Calculated properties

When the neutral silver vacancy (V_{Ag}) in CsCl-type AgSc (cell size N_atoms = 32) is calculated with DFT-PBEsol, the D(E) averaged from about 0.4 eV below to about 0.4 eV above E_F is 1.002 states/eV per atom. When trigonal O3Pr2 (P-3m1, No. 164) is calculated with SevenNet-0 (machine-learned potential), the atomic volume is 16.1 Å³/atom. In experiments on O3Pr2 (P321), the volume is 15.40 Å³/atom (diffraction). When the neutral carbon interstitial (C_{i}) in orthorhombic AlB2Re2 (Cmmm, No. 65) (cell size N_atoms = 25) is calculated with DFT (r2SCAN), the D(E) averaged from about 0.4 eV below to about 0.4 eV above E_F is 0.322 states/eV per atom. We ran PBE0@PBE on a sheet of rhombohedral Bi2Se3 (R-3m) (2 layers) and found that its calculated minimum direct energy gap is 1.557 eV. In experiments on Bi2Se3 (tetradymite-type layered, R-3m), the optical gap is 0.63 eV (few layers, film, 3 layers, optical absorption). When the neutral tellurium vacancy (V_{Te}) (next to 3 Cd and 1 Zn) in rhombohedral CdTe2Zn (R3m, No. 160) (28 atoms per supercell, pure elements as reference) is calculated with DFT-PBE, the formation energy E_f is 1.99 eV. We ran WC on a sheet of As4Se3S3 (remark: doubtful: it includes the strain energy of another functional's geometry) and found that its ΔE_f is -0.05 eV atom⁻¹. When the (001) surface of MoPt2-type Ni2V (7.4 Å thick) is calculated with MEAM (force field), the surface energy per unit area is 2.44 J m⁻². When P substituting for Ge (site 3 of 3) in GeSi3 (P3m1) (1 in 9) is calculated with DFT (LDA) (remark: doubtful), the total spin magnetic moment of the cell is 0.000 μB and the maximum atom-resolved spin moment is 0.000 μB.